Calculated properties

At the PET-MAD-S 1.6 (machine-learned potential) level, ordered GaAs$_{0.5}$Sb$_{0.5}$ (P3m1) shows an atomic volume of 26 Å³/atom.
According to PBE, trigonal Te has an atomic volume of 35 Å³/atom. In experiments on Te (P3121), the volume is 33.99 Å³/atom (diffraction).
At the optB88-vdW level, ordered BeSe$_{0.25}$S$_{0.75}$ (P$\bar{4}$3m) shows an atomic volume of 15 Å³/atom.
At the PBEsol level, B2 PdAl shows an atomic volume of 14 Å³/atom.
At the r2SCAN+D3(BJ) level, Rb$_{2}$LiInCl$_{6}$ (Fm$\bar{3}$m) shows an atomic volume of 26 Å³/atom.
According to PBE, ordered Mo$_{0.5}$W$_{0.5}$O$_{3}$ (P4mm) has an atomic volume of 14 Å³/atom.
According to PET-MAD-S 1.6 (machine-learned potential), PtCuAl4 (I422) has an atomic volume of 15 Å³/atom.
At the PBEsol level, ZrCoH$_{3}$ (Cmcm) shows an atomic volume of 8 Å³/atom.
At the PET-OMat-S (machine-learned potential) level, SnSi$_{5}$Ge$_{5}$C (Cm) shows an atomic volume of 21 Å³/atom.
According to PBEsol, BaSrZr$_{2}$O$_{6}$ (P4/mmm) has an atomic volume of 14 Å³/atom.
At the PBEsol level, CSi$_{2}$ (P3m1) shows an atomic volume of 13 Å³/atom.
At the EAM (force field) level, NiCoPd (P3m1) shows an atomic volume of 13 Å³/atom.
At the PBE level, FeSi-type RuSi shows an atomic volume of 13 Å³/atom.
At the SevenNet-0 (machine-learned potential) level, AgTcO$_{4}$ (I4$_{1}$/a) shows an atomic volume of 15 Å³/atom. In experiments on it, the volume is 13.84 Å³/atom (100 K, diffraction).
At the PET-OMAD-S (machine-learned potential) level, ordered Na$_{0.75}$Li$_{0.25}$H (Pm$\bar{3}$m) shows an atomic volume of 12 Å³/atom.
According to PBE, ordered Ga$_{0.5}$Al$_{0.5}$As (C2) has an atomic volume of 24 Å³/atom.
At the PBE level, Si2SnGe (P4/mmm) shows an atomic volume of 20 Å³/atom.
At the MACE-MPA-0 (machine-learned potential) level, Ba$_{2}$TiZrO$_{6}$ (P4/mmm) shows an atomic volume of 14 Å³/atom.
At the PBEsol level, Li$_{4}$SrN$_{2}$ (I4$_{1}$/amd) shows an atomic volume of 14 Å³/atom.
At the PBEsol level, Fe$_{3}$NiP$_{2}$ (Pmn2$_{1}$) shows an atomic volume of 11 Å³/atom.
According to PET-OMat-S (machine-learned potential), delta-AuSn has an atomic volume of 24 Å³/atom. As measured, AuSn (P63/mmc) has a volume of 22.35 Å³/atom (diffraction).
According to PBEsol+D3(BJ), In$_{4}$TeSe$_{2}$S (Pm) has an atomic volume of 29 Å³/atom.
At the PBE level, ordered InAs$_{0.5}$Sb$_{0.5}$ (P$\bar{4}$m2) shows an atomic volume of 33 Å³/atom.
According to PBE, ordered Ga$_{0.5}$Al$_{0.5}$Sb (R3m) has an atomic volume of 30 Å³/atom.